DFT results

Crystal  Symmetry  Case  Theory  Remark  Result  expt.
Zn$_{2}$CdTe$_{3}$  Cmc2$_{1}$  -  MS-B86bl  doubtful: it includes the strain energy of another functional's geometry  formation energy from the elements -0.43 eV/atom  -
CdSn4Se5  I4/m  at 3 GPa  GGA-PBEsol  -  mean atomic volume 24.4 Å³ per atom  -
rock-salt cadmium monoxide  -  +1% biaxial strain parallel to (001)  rev-vdW-DF2  -  electronic density of states near the Fermi level (within about 0.2 eV) 0.229 states/eV per atom; Fermi-surface average of v$_{F}$ 2.159 10⁵ m/s; elastic strain energy 1.456 meV atom⁻¹; mean in-plane stress σ$_{∥}$ (positive = tensile) 1.839 GPa  -
C3H6N8  P-1  at 1 GPa  r2SCAN+D3(BJ)  doubtful  directionally averaged hole effective mass (harmonic mean) 2.905 m0  -
Co$_{3}$Cu$_{3}$Al$_{2}$  Amm2  -  vdW-DF2  -  electronic density of states near the Fermi level (within about 0.2 eV) 0.877 states/eV per atom; spin polarisation of the electronic states near the Fermi level -50.10 %; largest local magnetic moment (spin contribution) 0.943 Bohr magnetons  -
Sr$_{2}$CuMn$_{3}$P$_{4}$  P-4m2  -  GGA-PBEsol  -  electronic density of states near the Fermi level (within about 0.2 eV) 0.919 states/eV per atom; spin polarisation of the electronic states near the Fermi level -62.05 %; largest local magnetic moment (spin contribution) 3.161 Bohr magnetons  -
Hf$_{3}$AlAs  Cmcm  -  HISS  -  electronic density of states near the Fermi level (within about 0.2 eV) 0.454 states/eV per atom  -
TiV$_{2}$Cr  Immm  -  r²SCAN  -  bulk modulus 179 GPa  -
Cu3AgPb2S4Se2  P1  -  r²SCAN  -  crystal density 5.959 g/cc; mean nearest-neighbour distance 2.368 angstrom; lattice parameter a 6.482 angstrom; length of lattice vector b 7.017 angstrom; c-axis length 7.031 angstrom; average of the 4 shortest interatomic distances from the Pb site 2.787 angstrom  -
CoCuSb  F-43m  -  PBEsol+DMFT  -  largest long-lived d-shell local moment in the paramagnetic state 0.484 Bohr magnetons; largest unscreened (instantaneous) d-shell local moment 1.477 Bohr magnetons; effective mass enhancement 1.725  -
Ba$_{2}$FePtO$_{6}$  Fm-3m  -  PBEsol+SOC  -  electronic density of states near the Fermi level (within about 0.2 eV) 0.506 states/eV per atom; largest local magnetic moment (spin contribution) 3.621 Bohr magnetons; magnitude of the largest atomic orbital magnetic moment 0.121 Bohr magnetons  -
HgZn$_{2}$Cd$_{2}$STe$_{4}$  P1  P1 site ordering, fraction of unlike pairs = 56%  Stillinger-Weber (force field)  -  mean atomic volume 29.5 Å³ per atom  -
dilithium selenide  Pn-3m  -  AM05  -  mean atomic volume 28.9 Å³ per atom  Li2Se (Fm-3m): volume 18.05 Å³/atom (diffraction)
Pb$_{2}$SiGe$_{2}$  Cm  +1% uniaxial strain parallel to [100]  r²SCAN  doubtful: the k-mesh, or the interpolation on it, may be too coarse  electronic density of states near the Fermi level (within about 0.2 eV) 0.145 states/eV per atom  -
CoPtNi6Si8  Pm  -3% biaxial strain in the (001) plane, other dimensions held  r²SCAN  -  mean nearest-neighbour distance 2.241 angstrom; min. Ni–1NN distance 2.224 angstrom; maximum distance from Ni to its first-shell neighbors 2.727 angstrom  -
Zr$_{2}$SeS  P-3m1  -  MACE-MPA-0 (machine-learned potential)  -  elastic stiffness c44 124.8 GPa; isotropic Poisson ratio (VRH) 0.263; longitudinal wave speed c$_{L}$ in a polycrystal 6.421 km/s; polycrystalline shear wave velocity 3.639 km/s; Θ$_{D}$ (elastic) 452.2 K  -
CrFeB8  Pmn21  at 8 GPa  SG4  -  electronic density of states near the Fermi level (within about 0.4 eV) 0.236 states/eV per atom  -
Pb2FeTaO6  Pmm2  -  r²SCAN  not the ground state  lattice parameter a 3.961 angstrom; length of lattice vector b 8.043 angstrom; c-axis length 4.131 angstrom; crystal density 9.427 g/cc; mean nearest-neighbour distance 2.023 angstrom; min. Pb–1NN distance 2.392 angstrom  -
Fe$_{3}$AlInSi$_{3}$  P-1  -1% biaxial strain parallel to (001)  TASK  -  calculated direct gap E$_{g}$,dir 0.365 eV  -
SnHgS$_{2}$  P3m1  under 2 GPa pressure  LDA  -  mean atomic volume 26.8 Å³ per atom  -
TaNb$_{3}$As$_{2}$Sb$_{2}$  Cm  -  r²SCAN  -  mean atomic volume 19.3 Å³ per atom  -
Ag$_{5}$Li$_{3}$  P4/mmm  under 6 GPa pressure  PET-MAD-S 1.6 (machine-learned potential)  -  mean atomic volume 15.6 Å³ per atom  -
CsScZnF6  P312  -  optB88-vdW  -  elastic stiffness c33 44.44 GPa; elastic stiffness c44 18.76 GPa; isotropic Poisson ratio (VRH) 0.354; longitudinal wave speed c$_{L}$ in a polycrystal 4.198 km/s; polycrystalline shear wave velocity 1.996 km/s; Θ$_{D}$ (elastic) 254.9 K  -
W$_{5}$Ta  P4/mmm  +2% biaxial strain parallel to (001)  GGA-PBEsol  -  electronic density of states near the Fermi level (within about 0.2 eV) 0.391 states/eV per atom; elastic strain energy 19.98 meV atom⁻¹; mean in-plane stress σ$_{∥}$ (positive = tensile) 9.951 GPa  -